Computed values

compound	symmetry	case	method	mean atomic volume [Å^3/atom]	observed
PbZrO3	Amm2	-3% biaxial strain in the (001) plane	PET-OMat-S (machine-learned potential)	15	unstrained PbZrO3 (Amm2): volume = 14.36 Å³/atom (diffraction)